DFT results

Task: estimate the DFT (r2SCAN) result for SnGe4O5 [I4/mmm] (remark: doubtful: it includes the strain energy of another functional's geometry).
Answer: E_f -0.87 eV per atom

Q: What does revTPSS give for TiWCo4 [F-43m] (remark: doubtful: it includes the strain energy of another functional's geometry)?
A: The E_f is -0.09 eV per atom.

Q: What does DFT-PBE give for YLuSi2O7 [C2] (+1.6% biaxial strain in the (001) plane) (remark: doubtful)?
A: The harmonic mean of the directional hole effective masses is 2.362 mₑ.

Task: estimate the MS2 result for cubic HfO2 [Fm-3m] (at 3 GPa).
Answer: volume 10.6 Å3/atom
Experimentally, HfO2 (Fm-3m) at ambient pressure has a volume of 11.15 Å³/atom (diffraction).

Task: estimate the WC result for WMo [R-3m].
Answer: density of electronic states g(E) within roughly 0.2 eV on either side of the Fermi level 0.754 states/eV per atom and mean Fermi velocity ⟨v_F⟩ 6.898 10⁵ m/s

Q: What does WC give for RbCdF3 [Pm-3m] (-0.75% biaxial strain in the (110) plane)?
A: The conduction-band effective mass is 0.42 mₑ.

Q: What does rSCAN give for Pb2TiSnO6 [I4mm] (+0.8% biaxial strain in the (001) plane)?
A: The calculated energy gap is 2.89 eV.

Q: What does r2SCAN+rVV10 give for CdI2-type HfSe2 (+1% biaxial strain in the (0001) plane)?
A: The harmonic mean of the directional hole effective masses is 0.562 mₑ, the E(ε) − E(0) is 2.193 meV/atom and the direction-averaged in-plane stress σ_ip (positive for tension) is 1.439 GPa.

Q: What does AM05 give for B2 LiAg?
A: The bulk modulus is 47 GPa.

Q: What does DFT (r2SCAN) give for In6Sb5Bi [P-4m2]?
A: The E_f is -0.21 eV per atom.

Task: estimate the SCAN result for Pd2GeSi [Pmn21] (remark: doubtful: it includes the strain energy of another functional's geometry).
Answer: E_f -0.56 eV per atom

Q: What does DFT-PBE give for Mg2SbBr [R-3m]?
A: The crystal density is 3.824 g cm⁻³, the avg. NN distance r_NN is 2.931 Å, the a is 4.325 Å, the c-axis lattice parameter is 20.12 Å and the ⟨d_NN⟩ (Sb site, 6-fold coordination) is 2.842 Å.

Task: estimate the LDA (VWN) result for bcc Hf (remark: doubtful: it includes the strain energy of another functional's geometry).
Answer: energy relative to hcp 151.5 meV/atom

Task: estimate the PET-MAD-S 1.6 (machine-learned potential) result for Au4NF [I-4m2].
Answer: softest optical mode frequency at q = 0 (negative if unstable) -65.13 cm^-1

Q: What does hybrid DFT (HSE06) give for Cu2InScO4 [P-31m]?
A: The calculated minimum direct energy gap is 2.527 eV.

Q: What does vdW-DF-cx give for hexagonal BN (+2.4% biaxial strain in the (0001) plane) (remark: doubtful)?
A: The harmonic mean of the directional hole effective masses is 0.907 mₑ.